{"formula": "ordered V3Ge0.5Si0.5", "sg": "Pm-3", "case": "[001] axis strained uniaxially by +2.4%", "xc": "SevenNet-l3i5 (machine-learned potential)", "volume [Å³/atom]": 13}
{"formula": "GeSi2O6", "sg": "C222", "case": "[001] axis strained uniaxially by -2%", "xc": "LDA", "energy relative to the unstrained cell [meV/atom]": 1.391, "uniaxial stress, positive in tension [GPa]": -1.444}
{"formula": "IrNi7Ge2Si6", "sg": "Pm", "xc": "PET-OMat-S (machine-learned potential)", "volume [Å³/atom]": 13}
{"formula": "Tl5Te3", "sg": "I4/mcm", "case": "-1% biaxial strain in the (100) plane", "xc": "PBEsol", "volume [Å³/atom]": 30, "measured": "unstrained Tl5Te3 (I4/mcm): volume = 31.37 Å³/atom (diffraction)"}
{"formula": "GeSi3", "sg": "Fmm2", "xc": "optB88-vdW", "formation energy [eV/atom]": 0.1}
{"formula": "ordered Ga0.5Al0.5N", "sg": "P3m1", "case": "(0001) biaxial strain, ε = +3%", "xc": "PET-MAD-S 1.6 (machine-learned potential)", "volume [Å³/atom]": 11}
{"formula": "HfTi3Se6S2", "case": "2D slab, cell parameters taken from HfSn3Se6S2", "xc": "PBE", "ionization potential [eV]": 5.7}
{"formula": "Fe4Co3Ni", "sg": "P4/mmm", "case": "[110] axis strained uniaxially by +0.5%", "xc": "PBE", "density of states within about 0.2 eV of the Fermi level [states/eV per atom]": 1.004, "spin polarisation near the Fermi level [%]": -71.15, "largest spin moment on one atom [μB]": 2.820, "energy relative to the unstrained cell [meV/atom]": 0.029, "uniaxial stress, positive in tension [GPa]": 0.228}
{"formula": "HfWO4", "sg": "P2_1", "case": "[100] axis strained uniaxially by +1.2%", "xc": "LAK", "theoretical band gap [eV]": 0.0}
{"formula": "ordered NiGe0.25Si0.75", "sg": "R3", "case": "(0001) biaxial strain, ε = -1.2%", "xc": "LDA", "density of states within about 0.2 eV of the Fermi level [states/eV per atom]": 0.365}
{"formula": "ordered Ge0.5Sn2.5N4", "sg": "F-43m", "xc": "LDA", "electron effective mass [m_e]": 0.10}
{"formula": "ZrWSn2Se4S4", "sg": "C2/m", "xc": "LDA", "volume [Å³/atom]": 24}
{"formula": "vanadium diselenide", "sg": "P-3m1", "xc": "PBE+D3(BJ)", "density of states within about 0.2 eV of the Fermi level [states/eV per atom]": 0.617, "spin polarisation near the Fermi level [%]": -0.84, "largest spin moment on one atom [μB]": 0.531}
{"formula": "ordered In0.5Ga0.5N", "sg": "R3m", "case": "+1% [0001] uniaxial strain, lateral dimensions fixed", "xc": "GFN1-xTB (tight binding)", "energy relative to the unstrained cell [meV/atom]": 0.706, "uniaxial stress, positive in tension [GPa]": 1.512}
{"formula": "TaRu3", "sg": "Pm-3m", "xc": "PBE", "density of states within about 0.2 eV of the Fermi level [states/eV per atom]": 1.147, "mean Fermi velocity [10⁵ m/s]": 4.702, "shear modulus (Hill average) [GPa]": 131.9, "Young's modulus (Hill average) [GPa]": 342.9, "elastic constant C11 [GPa]": 400.8, "elastic constant C12 [GPa]": 228.6}
{"formula": "ZrTiGe2Si2", "sg": "C2", "xc": "optB88-vdW", "volume [Å³/atom]": 17}
{"formula": "InGaAl2O6", "sg": "R3", "xc": "PBE", "lattice constant a [Å]": 5.081, "lattice constant c [Å]": 13.57, "density [g/cm³]": 5.492, "mean distance to the nearest neighbour [Å]": 1.939, "shortest distance from Ga to its first shell of neighbours [Å]": 1.940, "longest distance from Ga to its first shell of neighbours [Å]": 2.128}
{"formula": "L10 NiFe", "sg": "P4/mmm", "case": "relaxed from Cmmm", "xc": "EAM (force field)", "energy relative to the CsCl type structure [meV/atom]": -57.76}
{"formula": "Sc2TaVO8", "sg": "I-4", "case": "-1.5% biaxial strain in the (001) plane", "xc": "r2SCAN+rVV10", "electron effective mass [m_e]": 3.38}
{"formula": "Al6Te7", "sg": "P2_1/m", "xc": "PBE", "volume [Å³/atom]": 27}
{"formula": "Si4Ge3C", "sg": "P-43m", "case": "-1.5% biaxial strain in the (001) plane", "xc": "r2SCAN+rVV10", "volume [Å³/atom]": 18}
{"formula": "ordered Mg0.2Cd0.8O", "sg": "R-3m", "xc": "MACE-MPA-0 (machine-learned potential)", "remark": "without LO-TO splitting", "highest zone-center phonon [cm-1]": 461}
{"formula": "Al5GaN6", "sg": "P31m", "xc": "PBEsol", "static dielectric constant": 9}
{"formula": "SiO2", "sg": "C2", "xc": "PBE", "lattice constant a [Å]": 7.664, "lattice constant b [Å]": 12.06, "lattice constant c [Å]": 4.960, "density [g/cm³]": 1.903, "mean distance to the nearest neighbour [Å]": 1.628, "β of the conventional cell [°]": 113.8, "measured": "SiO2 (amorphous): density = 2.27 g/cm³ (300 K)"}
{"formula": "NaLiIr2O4", "sg": "P2/m", "case": "(010) biaxial strain, ε = -1.2%", "xc": "PBE", "electron effective mass [m_e]": 0.99}
{"formula": "Sc2BiO4Cl", "sg": "P4/mmm", "xc": "PW91", "theoretical band gap [eV]": 2.2}
{"formula": "Pt4GeSi3", "sg": "R3", "case": "on the lattice of Co4GeSi3", "xc": "PBEsol", "remark": "without LO-TO splitting", "highest zone-center phonon [cm-1]": 498}
{"formula": "ordered ZrSe0.5Te1.5", "sg": "P3m1", "case": "(0001) biaxial strain, ε = +1%", "xc": "rev-vdW-DF2", "theoretical band gap [eV]": 0.0}
{"formula": "IrMn", "sg": "P4/mmm", "case": "(001) biaxial strain, ε = +1.2%", "xc": "PBEsol", "strain normal to the (001) plane [%]": -0.933}
{"formula": "Hg2PF", "sg": "R3m", "case": "P = 4.5 GPa", "xc": "PBE", "density of states within about 0.2 eV of the Fermi level [states/eV per atom]": 0.174}
{"formula": "GaAlPSb", "sg": "P3m1", "case": "(0001) biaxial strain, ε = +1%", "xc": "PET-OMAD-S (machine-learned potential)", "energy relative to the unstrained cell [meV/atom]": 1.818, "mean in-plane stress, positive in tension [GPa]": 1.175}
{"formula": "Sn2Ge2Se5S3", "case": "2D slab, -1.2% in-plane biaxial strain", "xc": "GLLB-SC", "hole mass (harmonic mean over directions) [m_e]": 0.376}